Relaxed structures from a DFT study of interstitial Pt in C (Fd-3m)

They can include metastable forms and reference structures, such as a clean host or a free molecule. Learned potentials proposed many of the starting structures, and made any amorphous part.

A periodic cell (C128Pt, charge +2), relaxed in DD-RSH-CAM:
129
Lattice="7.1195 -7.1195 0 7.1195 0 7.1195 0 -7.1195 7.1195" pbc="T T T"
C 6.655 -5.708 1.209
C 4.875 -4.009 1.314
C 3.1 -2.245 1.323
C 1.363 -0.467 1.261
C 5.636 -6.44 1.96
C 7.71 -8.595 2.071
C 3.96 -4.878 2.206
C 2.224 -3.146 2.217
Pt 6.446 -7.618 3.105
C 4.853 -5.747 3.079
C 3.098 -4.014 3.107
C 6.675 -4.012 3.093
C 1.34 -2.26 3.106
C 4.88 -2.241 3.106
C 3.106 -0.449 3.096
C 7.733 -6.37 3.322
C 7.545 -10.27 4.008
C 9.32 -8.457 4.002
C 3.99 -6.704 3.993
C 2.215 -4.914 3.994
C 5.773 -4.91 3.998
C 3.99 -3.127 3.995
C 5.606 -8.74 4.269
C 7.476 -6.765 4.53
C 3.111 -5.802 4.881
C 10.212 -5.816 4.871
C 1.331 -4.026 4.883
C 4.885 -4.016 4.885
C 8.428 -4.039 4.866
C 3.103 -2.235 4.884
C 6.664 -2.243 4.877
C 4.883 -0.463 4.876
C 6.647 -9.458 4.983
C 8.467 -7.651 5.047
C 4.832 -7.617 4.967
C 6.563 -5.788 5.059
C 7.552 -12.031 5.764
C 5.766 -10.308 5.825
C 9.334 -10.249 5.774
C 3.949 -8.493 5.814
C 11.113 -8.466 5.771
C 2.217 -6.694 5.763
C 9.349 -6.698 5.826
C 3.997 -4.912 5.774
C 7.545 -4.897 5.825
C 5.775 -3.128 5.772
C 7.543 -8.536 5.863
C 5.702 -6.708 5.872
C 1.336 -5.794 6.639
C 11.992 -5.795 6.635
C 8.441 -2.251 6.646
C 6.668 -0.456 6.64
C 6.66 -11.145 6.659
C 4.871 -9.379 6.689
C 8.452 -9.379 6.696
C 3.097 -7.587 6.665
C 6.646 -7.603 6.72
C 10.23 -7.579 6.674
C 4.861 -5.803 6.7
C 8.441 -5.803 6.695
C 3.117 -4.012 6.651
C 6.656 -4.013 6.679
C 10.211 -4.03 6.662
C 4.888 -2.237 6.655
C 7.555 -13.797 7.512
C 5.762 -11.987 7.491
C 9.35 -12.017 7.522
C 7.551 -10.24 7.546
C 2.227 -8.483 7.518
C 12.898 -8.457 7.528
C 3.999 -6.695 7.548
C 11.085 -6.676 7.524
C 7.56 -3.148 7.539
C 3.979 -10.255 7.558
C 11.124 -10.243 7.553
C 5.758 -8.486 7.584
C 9.34 -8.47 7.569
C 7.547 -6.698 7.58
C 5.77 -4.912 7.569
C 9.324 -4.911 7.564
C 8.467 -11.085 8.391
C 10.242 -9.349 8.446
C 11.981 -7.547 8.381
C 3.156 -5.793 8.389
C 10.211 -5.795 8.443
C 4.894 -4.017 8.447
C 6.668 -2.257 8.418
C 6.663 -9.364 8.455
C 4.879 -7.585 8.456
C 8.446 -7.584 8.457
C 6.662 -5.804 8.458
C 8.441 -4.026 8.451
C 9.428 -13.807 9.22
C 7.551 -11.925 9.212
C 11.13 -12.027 9.325
C 12.898 -10.263 9.346
C 5.764 -10.249 9.334
C 9.346 -10.23 9.326
C 3.988 -8.475 9.337
C 7.552 -8.473 9.341
C 11.118 -8.457 9.345
C 5.771 -6.695 9.341
C 9.332 -6.691 9.339
C 7.552 -4.916 9.342
C 8.667 -12.739 9.974
C 10.243 -11.126 10.217
C 8.448 -9.358 10.222
C 6.664 -7.584 10.226
C 10.225 -7.582 10.227
C 4.887 -5.803 10.222
C 8.445 -5.803 10.227
C 6.666 -4.031 10.232
C 11.971 -9.421 10.258
C 11.111 -13.812 11.107
C 9.372 -12.001 11.082
C 12.888 -12.039 11.115
C 7.553 -10.251 11.106
C 11.085 -10.282 11.122
C 5.771 -8.473 11.11
C 9.331 -8.476 11.114
C 7.553 -6.694 11.111
C 11.993 -11.165 12.011
C 10.204 -9.377 12.009
C 8.446 -7.583 11.996
C 6.665 -5.804 11.996
C 12.888 -13.809 12.877
C 11.093 -12.041 12.882
C 9.318 -10.27 12.884
C 7.553 -8.473 12.879

A periodic cell (C128Pt), relaxed in DD-RSH-CAM with forces of up to 0.22 eV/Å left:
129
Lattice="7.1195 -7.1195 0 7.1195 0 7.1195 0 -7.1195 7.1195" pbc="T T T"
C 6.642 -5.751 1.235
C 4.875 -4.019 1.316
C 3.097 -2.242 1.324
C 1.353 -0.464 1.264
C 5.6 -6.539 1.962
C 7.661 -8.565 2.07
C 3.964 -4.891 2.211
C 2.216 -3.136 2.224
C 4.849 -5.782 3.068
C 3.095 -4.017 3.102
C 6.681 -4.03 3.091
C 1.328 -2.244 3.101
C 4.881 -2.247 3.103
C 3.105 -0.444 3.098
Pt 6.565 -7.528 3.194
C 7.887 -6.37 3.402
C 7.533 -10.253 4
C 9.321 -8.454 4.017
C 3.98 -6.706 3.99
C 2.207 -4.912 3.991
C 5.786 -4.94 3.992
C 3.992 -3.136 3.992
C 5.556 -8.716 4.188
C 7.601 -6.726 4.601
C 6.622 -9.425 4.947
C 4.818 -7.623 4.943
C 3.102 -5.805 4.874
C 10.222 -5.81 4.877
C 1.319 -4.019 4.877
C 4.891 -4.033 4.876
C 8.433 -4.034 4.87
C 3.107 -2.241 4.88
C 6.661 -2.249 4.875
C 4.882 -0.464 4.876
C 8.521 -7.643 5.108
C 6.595 -5.794 5.07
C 7.546 -12.03 5.761
C 5.765 -10.293 5.809
C 9.329 -10.251 5.769
C 3.946 -8.484 5.806
C 11.114 -8.47 5.771
C 2.209 -6.695 5.761
C 3.994 -4.919 5.767
C 7.54 -4.89 5.832
C 5.773 -3.136 5.769
C 7.547 -8.53 5.854
C 5.709 -6.709 5.853
C 9.382 -6.706 5.856
C 1.326 -5.797 6.639
C 11.991 -5.801 6.643
C 3.112 -4.016 6.644
C 6.659 -0.462 6.643
C 6.652 -11.145 6.657
C 4.869 -9.375 6.681
C 8.438 -9.383 6.691
C 3.091 -7.59 6.662
C 6.646 -7.603 6.711
C 10.241 -7.58 6.683
C 4.864 -5.811 6.688
C 8.45 -5.8 6.705
C 6.661 -4.011 6.683
C 10.211 -4.028 6.664
C 4.886 -2.243 6.652
C 8.436 -2.249 6.651
C 7.548 -13.803 7.517
C 5.767 -12.004 7.506
C 9.345 -12.019 7.517
C 7.549 -10.244 7.541
C 11.116 -10.247 7.547
C 2.219 -8.472 7.524
C 12.883 -8.463 7.531
C 4 -6.694 7.539
C 11.081 -6.697 7.524
C 7.543 -3.141 7.544
C 3.979 -10.254 7.558
C 5.758 -8.485 7.578
C 9.333 -8.475 7.565
C 7.546 -6.697 7.578
C 5.767 -4.912 7.564
C 9.324 -4.907 7.572
C 8.451 -11.091 8.384
C 10.227 -9.354 8.443
C 11.952 -7.555 8.374
C 3.16 -5.795 8.381
C 10.211 -5.802 8.443
C 4.892 -4.014 8.443
C 6.665 -2.249 8.417
C 6.66 -9.368 8.451
C 4.878 -7.585 8.451
C 8.441 -7.586 8.454
C 6.66 -5.802 8.455
C 8.437 -4.019 8.453
C 9.427 -13.787 9.223
C 7.567 -11.945 9.219
C 11.13 -12.024 9.319
C 5.767 -10.259 9.334
C 12.886 -10.25 9.343
C 9.338 -10.236 9.319
C 3.985 -8.474 9.337
C 7.548 -8.476 9.338
C 11.105 -8.47 9.333
C 5.768 -6.694 9.338
C 9.326 -6.694 9.338
C 7.545 -4.911 9.341
C 8.704 -12.682 9.97
C 10.248 -11.12 10.219
C 8.442 -9.363 10.219
C 6.66 -7.585 10.223
C 10.217 -7.588 10.221
C 4.886 -5.801 10.22
C 8.439 -5.803 10.224
C 6.657 -4.021 10.226
C 11.941 -9.421 10.26
C 11.113 -13.809 11.108
C 9.393 -11.975 11.077
C 12.886 -12.034 11.112
C 7.551 -10.258 11.106
C 11.077 -10.283 11.102
C 5.769 -8.476 11.11
C 9.324 -8.477 11.111
C 7.548 -6.694 11.11
C 11.99 -11.157 12.005
C 10.201 -9.377 12.004
C 8.439 -7.586 11.995
C 6.659 -5.803 11.995
C 12.886 -13.811 12.879
C 11.1 -12.038 12.885
C 9.316 -10.263 12.888
C 7.547 -8.476 12.881
